DFT results

formula; space group; system; theory; remark; result; expt.
Zr3IrNi2Zn3; P-62m; (10-10) facet, 6.1 Å film; DFT (PBEsol); -; E_surf 2.25 J/m²; -
Ba5SSe4; Immm; (100) facet, 6.9 Å film; HSE06 hybrid DFT; -; theoretical minimum direct band gap 1.900 eV; -
LaAl2Ge2; P-3m1; -; DFT-LDA; -; average volume per atom 21.5 Å³/atom; volume 22.43 Å³/atom (diffraction)
Sc3BPb; R-3m; magnesium substitutional on lead (Mg_Pb), 1 in 7; r2SCAN meta-GGA; -; ΔE_sub 2.55 eV; -
Ta4MoWO12; C2/m; -; r2SCAN+D3(BJ)-ATM; doubtful: it includes the strain energy of another functional's geometry; enthalpy of formation -2.51 eV atom⁻¹; -
HgTl2F2; I4/mmm; neutral native thallium interstitial (Tl_i), 25-atom cell, from the pure elements; r2SCAN+SOC; -; formation energy E_f 1.25 eV; -
rock-salt lead monoselenide; Fm-3m; lithium substitutional on lead (Li_Pb), 1 in 16; DFT (PBEsol); -; ΔE_sub -0.36 eV; -
2H ε-gallium monoselenide; -; rhodium substitutional on gallium (Rh_Ga) (site 1 of 2), 1 in 16; HSE06+D3(BJ); doubtful; "total magnetization of the cell 0.500 Bohr magnetons; maximum atom-resolved spin moment 0.293 Bohr magnetons"; -
4H-germanium; P6_3/mmc; sulfur on a lattice site (S_Ge) (site 1 of 2), 1 in 32; rev-vdW-DF2; doubtful: it includes the strain energy of another functional's geometry; ΔE_sub 0.37 eV; -
MgLa2SiO6; I4/m; -; WC; -; average volume per atom 11.1 Å³/atom; -
Ga2AlPAs2; Imm2; (010) facet, 17.8 Å film; MS2; -; E_vac − E_CBM 4.25 eV; -
Sc2MoGa5; I4mm; (100) facet, 9.2 Å film; HSE06 hybrid DFT; doubtful: it includes the strain energy of another functional's geometry; E_surf 1.37 J/m²; -